PtSn<sub>4</sub> (space group No. 68), +1.5% equibiaxial strain in (001) by LDA → maximum first-shell Pt–neighbour separation r<sub>max</sub> 2.792 angstrom, relative change in the (001) interplanar spacing -1.133 %
MnP-type NiGe, -0.75% uniaxial deformation along [100] by PBEsol → V/N 13.2 A^3/atom [measured: unstrained NiGe (Pnma): volume 13.40 Å³/atom (diffraction)]
W<sub>2</sub>MoO<sub>9</sub> (space group No. 123), at 5 GPa by PBE → DOS within ~0.4 eV of E<sub>F</sub> 0.096 states/eV per atom
CuO (space group No. 131), (001)-plane biaxial strain: +1.6%, cell clamped out of plane by r2SCAN → DOS within ~0.2 eV of E<sub>F</sub> 0.537 states/eV per atom, average Fermi velocity 3.070 10⁵ m/s, mean in-plane normal stress in the tension-positive convention 4.616 GPa
VAl<sub>3</sub>O<sub>6</sub> (space group No. 146) by PBE → highest spin moment of any atom 1.497 Bohr magnetons
Ca<sub>3</sub>Ce<sub>3</sub>CdPb (space group No. 166) by PBEsol → enthalpy of formation -0.05 eV/atom
L12 MnPt3 (space group Pm-3m) by PBEsol → θ<sub>D</sub> from elastic constants 326.3 K
Mg4As2S (space group P3m1), P3m1 order with 25% unlike pairs by PW91 → V/N 27.8 A^3/atom